DFT results

Compound; Symmetry; Case; Theory; Remark; Result; observed
AsSe; Fm3̄m, no. 225; -; MS2; doubtful; "DOS near EF (about ±0.2 eV) 0.641 states/eV per atom; average Fermi velocity 12.77 10⁵ m/s"; -
TiWRuCo; P4mm; -; DFT-PBE; -; volume 14.0 Å^3/atom; -
thiospinel CuTi₂S₄; -; biaxially strained by -1% in the (001) plane; DFT (LDA); -; theoretical E_gap 0.00 eV; unstrained CuTi2S4 (spinel, Fd-3m): band gap = 0 eV (metallic, no gap)
ordered In₀.₅Sc₀.₅N; Pna2₁, no. 33; -; PET-MAD-S 1.6 (machine-learned potential); without LO-TO splitting; highest-frequency Γ mode without LO–TO splitting 606 cm^-1; -
Te-I; -; biaxially strained by -0.8% in the (0001) plane; rev-vdW-DF2; -; volume 33.1 Å^3/atom; unstrained Te (P3121): volume = 34.00 Å³/atom (diffraction)
Mo₃CrCN₃; Pm, no. 6; at 1.5 gigapascals; DFT-PBEsol; -; DOS near EF (about ±0.2 eV) 0.517 states/eV per atom; -
MnP-type FeP; Pnma, no. 62; biaxially strained by -2% in the (001) plane; PET-OMat-S (machine-learned potential); not the ground state; volume 11.0 Å^3/atom; unstrained FeP (Pnma): volume = 11.80 Å³/atom (diffraction)
TaVC₂; P3m1, no. 156; -; PET-OMat-S (machine-learned potential); -; "second-order elastic constant C44 72.35 GPa; polycrystalline Poisson's ratio ν (Hill average) 0.363; longitudinal sound velocity vl (polycrystalline) 5.718 km s⁻¹; vt (polycrystal) 2.648 km s⁻¹; Debye temperature derived from elastic moduli 381.7 K"; -
RbZn₂BO₃F₂; R32, no. 155; -; AM05; -; E_form -2.19 eV/atom; -
Bi₃Sb; R3m, no. 160; biaxially strained by +0.5% in the (0001) plane; PBEsol+D3(BJ); -; frequency of the lowest Γ-point optical mode (negative values denote imaginary frequencies) 58.35 cm^-1; -
ordered TiGe₀.₅Si₁.₅; C222, no. 21; -; DFT-PBEsol; -; DOS near EF (about ±0.4 eV) 0.364 states/eV per atom; -
CaH₂; Fm3̄m, no. 225; at 3 gigapascals; DFT-PBEsol; -; volume 12.2 Å^3/atom; CaH2 (Pnma) at ambient pressure: volume = 12.25 Å³/atom (150 K, diffraction)
α-Ga; -; biaxially strained by -2.4% in the (001) plane; SevenNet-0 (machine-learned potential); "doubtful: it relaxed to a cell whose proportions differ from the given one's by over 8%; without LO-TO splitting"; highest-frequency Γ mode without LO–TO splitting 187 cm^-1; unstrained Ga (Cmce): highest zone-centre phonon = 246 cm⁻¹ (Raman scattering)
BiSbSe₃; -; isolated sheet; SCAN; doubtful: it includes the strain energy of another functional's geometry; E_form -0.25 eV/atom; -
Th5Sb3; P63/mcm; at 8 GPa; DFT-r2SCAN; -; volume 28.3 Å^3/atom; -
NbWMo₂S₈; P6̄m2, no. 187; -; DFT (LDA); -; DOS near EF (about ±0.4 eV) 0.186 states/eV per atom; -